DFT results

scheelite-type CaMoO4 (I41/a), Te substituting for Ca, 1 in 8
functional: DFT-r2SCAN
calculated widest gap in the density of states around E_F: 2.150 eV
calculated electronic gap between occupied and empty levels: 0.383 eV
measured: undoped CaMoO4 (I41/a): band gap = 3.87 eV (powder, optical band gap)

TaNbO5 (P2/m, no. 10), S-on-O substitution (site 4 of 6), 1-in-20 replacement
functional: DFT-HSE06
calculated widest gap in the density of states around E_F: 2.524 eV
calculated electronic gap between occupied and empty levels: 2.524 eV

AgPS4 (P-1, no. 2), Ge-on-P substitution, 1-in-6 replacement
functional: DD-PBE0
calculated widest gap in the density of states around E_F: 0.592 eV
cell spin magnetic moment: 1 μB
maximum spin magnetic moment on a single atom: 0.217 μB

Ag2Bi2O2SSe (P4mm, no. 99), Sn-on-Bi substitution (site 2 of 2), 1-in-8 replacement
functional: HSE06+D3(BJ)
calculated widest gap in the density of states around E_F: 0.501 eV
calculated electronic gap between occupied and empty levels: 0.000 eV

In7GaTe3Se5 (P3m1, no. 156), neutral Se vacancy defect (site 2 of 5), 48-site supercell
functional: HISS
calculated widest gap in the density of states around E_F: 0.887 eV
calculated electronic gap between occupied and empty levels: 0.887 eV

Sc2InF7 (Cmmm, no. 65), neutral native F interstitial, 30-site supercell
functional: DFT-PBEsol
calculated widest gap in the density of states around E_F: 2.466 eV
calculated electronic gap between occupied and empty levels: 0.536 eV

CuZrBr6 (C2, no. 5), neutral Zr vacancy defect, 32-site supercell
functional: r2SCAN+D3(BJ)
calculated widest gap in the density of states around E_F: 1.043 eV
calculated electronic gap between occupied and empty levels: 0.182 eV

Ag6SiSO8 (I41/amd, no. 141)
functional: DFT-HSE06
remark: doubtful
calculated widest gap in the density of states around E_F: 0.989 eV

KTlCl2 (P4/mmm, no. 123), Sr-on-K substitution, 1-in-8 replacement
functional: DFT-HSE06
calculated widest gap in the density of states around E_F: 2.880 eV
calculated electronic gap between occupied and empty levels: 0.000 eV

Cs2TlTiCl6 (R-3, no. 148)
functional: r2SCAN50
remark: doubtful
calculated widest gap in the density of states around E_F: 6.771 eV

ScNbPt2Sn2 (Pmn21, no. 31), neutral Sn on the Pt site (next to 1 Nb, 3 Sc and 4 Sn), 24-site supercell
functional: DFT-PBEsol
calculated widest gap in the density of states around E_F: 0.305 eV
calculated electronic gap between occupied and empty levels: 0.000 eV

LiCrBr4, neutral Cr vacancy in a sheet, 36-atom cell
functional: DFT (LDA)
calculated widest gap in the density of states around E_F: 0.760 eV
calculated electronic gap between occupied and empty levels: 0.079 eV

gamma-Si3N4 (Fd-3m), Pd substituting for Si (6-fold site), 4.17% Pd
functional: DFT-HSE06
calculated widest gap in the density of states around E_F: 4.067 eV
calculated electronic gap between occupied and empty levels: 4.067 eV
measured: undoped Si3N4 (c (cubic), Fd-3m): band gap = 4.8 eV

WAlO4 (C2/m, no. 12), Sc-on-W substitution, 1-in-6 replacement
functional: optB88-vdW
remark: doubtful
calculated widest gap in the density of states around E_F: 0.454 eV

Ag4Cd2Sn2Te7Se (Cm, no. 8), middle pair
functional: DFT-HSE06
calculated widest gap in the density of states around E_F: 0.576 eV
calculated electronic gap between occupied and empty levels: 0.576 eV
E_int of the pair (< 0 for attraction): -0.003 eV

β-gallium mononitride, Au-on-Ga substitution, 1-in-16 replacement
functional: BLYP+D3(BJ)
calculated widest gap in the density of states around E_F: 0.720 eV
calculated electronic gap between occupied and empty levels: 0.000 eV
measured: undoped GaN (zincblende, F-43m): band gap = 3.3 eV (0 K)

Cd3Sn3WO12 (R3, no. 146), neutral Cd on the Sn site, 38-site supercell
functional: DFT-HSE06
remark: doubtful: a hybrid seldom loses a moment, so this one has probably kept a false state from its start
calculated widest gap in the density of states around E_F: 1.532 eV
calculated electronic gap between occupied and empty levels: 0.236 eV
cell spin magnetic moment: 0.000 μB
maximum spin magnetic moment on a single atom: 0.442 μB

Sc3GaO6 (R-3, no. 148), Pb-on-Sc substitution, 1-in-12 replacement
functional: DFT-HSE06
calculated widest gap in the density of states around E_F: 2.459 eV
calculated electronic gap between occupied and empty levels: 0.993 eV
cell spin magnetic moment: 1 μB
maximum spin magnetic moment on a single atom: 0.213 μB

K3VO8 (I-42m, no. 121), Ta-on-vanadium substitution, 1-in-4 replacement
functional: DFT-HSE06
remark: doubtful
calculated widest gap in the density of states around E_F: 3.097 eV

La2SnO5 (Pbam, no. 55)
functional: r2SCAN0
calculated widest gap in the density of states around E_F: 5.003 eV
calculated electronic gap between occupied and empty levels: 5.003 eV

CaSnO3 (R-3), Hf substituting for Sn, 1 in 8
functional: DD-RSH-CAM
calculated widest gap in the density of states around E_F: 6.518 eV
calculated electronic gap between occupied and empty levels: 6.518 eV
measured: undoped CaSnO3 (R-3): band gap = 4.4 eV (powder, optical absorption)

WMo4S8Se2 (Cm, no. 8)
functional: r2SCAN+D3(BJ)
calculated widest gap in the density of states around E_F: 0.537 eV
calculated electronic gap between occupied and empty levels: 0.537 eV

KSrBrI2 (Cmcm, no. 63), neutral K on the Sr site, 30-site supercell
functional: DFT-HSE06
calculated widest gap in the density of states around E_F: 4.362 eV
cell spin magnetic moment: 1 μB
maximum spin magnetic moment on a single atom: 0.168 μB

Ag2ZnGeTe4 (I-4, no. 82), Ga-on-Ge substitution, 1-in-4 replacement
functional: DFT-HSE06
remark: doubtful
calculated widest gap in the density of states around E_F: 0.881 eV

HZn2BO4 (P21, no. 4)
functional: DFT-HSE06
calculated widest gap in the density of states around E_F: 4.981 eV
calculated electronic gap between occupied and empty levels: 4.981 eV
measured: band gap = 5.33 eV (powder, 295 K, diffuse reflectance)

Sn2Si5CGe6 (P1, no. 1)
functional: DFT-HSE06
calculated widest gap in the density of states around E_F: 0.909 eV
calculated electronic gap between occupied and empty levels: 0.909 eV

In2GaSe2S (P3m1, no. 156), neutral In vacancy defect (next to 1 Ga and 3 S), 36-site supercell
functional: TASK
remark: doubtful: the moment doesn't fit the electron count, so bands are partly filled on this k-mesh
calculated widest gap in the density of states around E_F: 1.016 eV
calculated electronic gap between occupied and empty levels: 0.000 eV

ReCl2Br2 (Immm, no. 71), Se-on-Cl substitution, 1-in-12 replacement
functional: PBEsol0
remark: doubtful
calculated widest gap in the density of states around E_F: 1.458 eV

Zr4S7Se (P3m1, no. 156)
functional: PBEsol0
calculated widest gap in the density of states around E_F: 1.902 eV
calculated electronic gap between occupied and empty levels: 1.902 eV

tetragonal cesium strontium chloride, Se-on-Cl substitution (2-fold site), 1-in-18 replacement
functional: DFT-HSE06
calculated widest gap in the density of states around E_F: 3.216 eV
calculated electronic gap between occupied and empty levels: 1.688 eV
cell spin magnetic moment: 1 μB
maximum spin magnetic moment on a single atom: 0.755 μB

CdZn7O8 (Pmm2, no. 25), neutral O vacancy defect (site 2 of 5), 32-site supercell
functional: DFT-HSE06
calculated widest gap in the density of states around E_F: 1.557 eV
calculated electronic gap between occupied and empty levels: 1.557 eV

Ag4In2B2PSe7 (P1, no. 1), far configuration
functional: DFT-HSE06
calculated widest gap in the density of states around E_F: 1.144 eV
calculated electronic gap between occupied and empty levels: 0.201 eV